DFT results

Cu2MnTe3 (P2_1/m) / r2SCAN meta-GGA / site magnetic moment (max.) 3.91 μB / magnetization 0.28 T / magnitude of the spin polarisation P at the Fermi energy 54 % / magnetic energy difference ΔE = E_other − EFM (lowest-energy other order) 18 meV per magnetic atom
HfTi2N2 (Immm) / r2SCAN meta-GGA / ω_max(Γ) without LO-TO splitting 595 cm-1 / wavenumber of the softest optical phonon 152 cm-1 / phonon ω_rms 396 cm-1
Mn3(BO3)2 (Pnnm) / r2SCAN+U / lowest zone-center optical phonon frequency 106 cm-1
Bi2IrO6 (P42/mnm) / r2SCAN meta-GGA / site magnetic moment (max.) 0.60 μB / magnetization 0.00 T / magnitude of the spin polarisation P at the Fermi energy 0.00 % / magnetic energy difference ΔE = E_other − EFM (lowest-energy other order) -20 meV per magnetic atom
Bi4O5I2 (P2_1/c) / r2SCAN+rVV10 / G-modulus 16 GPa / tensile modulus 42 GPa
AgCu2AsTe4 (I-4) / r2SCAN+rVV10 / net magnetic moment μ 0.00 Bohr magnetons per atom
LaAg8Al4 (I4/mmm) / r2SCAN meta-GGA / G-modulus 30 GPa / tensile modulus 82 GPa
WRu4Ga3 (Im-3m) / r2SCAN meta-GGA / compression modulus 257 GPa
Cu2Al2TeS3 (C2) / r2SCAN meta-GGA / E_f -0.80 eV atom⁻¹
Na2Pt(OH)6 (R-3) / r2SCAN+rVV10 / net magnetic moment μ 0.00 Bohr magnetons per atom
Zn2NI (Pnma) / HSE06 hybrid DFT / aa component of the lattice thermal conductivity tensor at 300 K (phonon Boltzmann equation, DFT-HSE06) 1.56 W m-1 K-1 / b-axis lattice thermal conductivity at 300 K (HSE06, phonon BTE) 1.93 W m-1 K-1 / c-axis lattice thermal conductivity at 300 K from the Boltzmann transport equation with HSE06 1.43 W m-1 K-1 / thermal-conductivity-weighted median phonon mean free path at 300 K from HSE06 BTE calculations 6.5 nm / orientation-averaged phonon thermal conductivity at 300 K excluding phonon-isotope scattering (BTE with the HSE06 hybrid functional) 1.78 W m-1 K-1 / four-phonon scattering rate normalized to the total rate for heat-carrying phonons at 300 K (BTE at the HSE06 level) 32.4 %
Ag6Si2O7 (P2/c) / G0W0 from r2SCAN, with spin-orbit coupling where it matters, averaged at 300 K, over all directions / average electron effective mass me* from G0W0 0.525 m₀
Li5Ni3Ti2O10 (P-1) / r2SCAN+U / thermal-conductivity-weighted median phonon mean free path Λ50 at 300 K (Boltzmann transport, r2SCAN with Hubbard U) 31.5 nm / Γ_4ph/Γ_total of heat-carrying phonons at 300 K (r2SCAN+U, BTE) 7.9 %
MnCo6Si (Amm2) / r2SCAN meta-GGA / site magnetic moment (max.) 3.32 μB / magnetization 1.82 T / magnitude of the spin polarisation P at the Fermi energy 51 % / magnetic energy difference ΔE = E_other − EFM (lowest-energy other order) 123 meV per magnetic atom
BaCuVO3(PO4) (Pnma) / r2SCAN+U / site magnetic moment (max.) 0.75 μB / magnetization 0.00 T / magnetic energy difference ΔE = E_other − EFM (lowest-energy other order) -1 meV per magnetic atom
La3Co2Sn7 (Cmmm) / r2SCAN+rVV10 / site magnetic moment (max.) 0.65 μB / magnetization 0.05 T / magnitude of the spin polarisation P at the Fermi energy 26 %
Ag5SbS4 (Cc) / HSE06 hybrid DFT / calculated bandgap 1.51 eV; vs expt.: Ag5SbS4 (stephanite, Cmc21): band gap = 1.6 eV
SnS2 (Fd-3m) / Boltzmann equation in r2SCAN / relative coherence contribution to the lattice thermal conductivity at 300 K (BTE, r2SCAN) 4.89 % / ratio of maximum to minimum directional lattice thermal conductivity at 300 K from the Boltzmann transport equation with the r2SCAN functional 1.00 / lowest directional κL at 300 K (r2SCAN, phonon BTE) 6.50 W m-1 K-1 / mean fractional phonon linewidth at T = 300 K from r²SCAN Boltzmann transport calculations 1.93 % / isotropic average of the lattice thermal conductivity at 300 K at the r2SCAN level 6.5 W m-1 K-1; vs expt.: SnS2 (P-3m1): thermal conductivity = 3.45 W/(m K) (nanostructure, 16 nm, in the basal plane, 295 K, microfabricated thermoelectric measurement platform)
Cs2SiSe3 (C2/m) / r2SCAN+rVV10 / G-modulus 7 GPa / tensile modulus 19 GPa
TiRu3O8 (Immm) / r2SCAN, from the optical spectrum / plasma frequency of the conduction electrons 1.99 eV
V3C (Cmcm) / r2SCAN meta-GGA / ρ_calc 6.38 g/cm^3 / E_hull (compound itself excluded from the hull) 29 meV/atom / energy of cohesion 5.81 eV atom⁻¹ / density of states at the Fermi level 0.46 per eV per atom
HfZr3 (P6_3/mmc) / r2SCAN with the coupling to phonons / γ (r2SCAN) 8.98 mJ/(mol K²)
Ta2Be (I4/mcm) / r2SCAN meta-GGA / volume 14.8 Å³/atom
CrTiN2 (R-3m) / r2SCAN meta-GGA / site magnetic moment (max.) 2.23 μB / magnetization 0.65 T / magnitude of the spin polarisation P at the Fermi energy 81 % / magnetic energy difference ΔE = E_other − EFM (lowest-energy other order) 132 meV per magnetic atom
PrRh6Ge4 (P-6m2) / r2SCAN meta-GGA / spectral width of the hyperbolic region 0.00 eV / C*ab 2 / L* value 77 / CIELAB a* 2 / b* 0.0 / smallest eigenvalue of the plasma frequency tensor 2.90 eV
ZnCrF6 (R-3) / r2SCAN+U / ω_max(Γ) without LO-TO splitting 643 cm-1 / strength of the most intense infrared absorption line normalised to the summed strength of all lines 50 % / IIR of the most intense line 1626 km/mol per formula unit / total integrated infrared absorption intensity per unit volume 34.21 km/mol per Å³ / frequency ω of the phonon with the highest infrared intensity 576 cm-1
In5Te (P-1) / r2SCAN+rVV10 / E_f -0.11 eV atom⁻¹
Cu2InGaTe4 (I-4) / r2SCAN meta-GGA / volume 28.8 Å³/atom
Ca5Hg3 (I4/mcm) / r2SCAN meta-GGA / ρ_calc 5.43 g/cm^3 / E_hull (compound itself excluded from the hull) 8 meV/atom / energy of cohesion 1.96 eV atom⁻¹ / density of states at the Fermi level 0.80 per eV per atom
scheelite-type CaSeO4 / HSE06+D3 / calculated smallest direct band-gap energy Eg,dir 6.08 eV / calculated band gap including spin-orbit coupling 6.03 eV / ρ_calc 4.19 g/cm^3 / E_hull (compound itself excluded from the hull) -113 meV/atom; vs expt.: density = 3.93 g/cm³ (tetragonal)
NiZnGa (P63/mmc) / r2SCAN meta-GGA / α²F-weighted log-average phonon energy from r2SCAN 11.5 meV / electron–phonon coupling constant times mean square phonon energy 69.4 meV²
SrLu2O4(001) surface (Pnma) / r2SCAN meta-GGA / VBM depth below vacuum 5.05 eV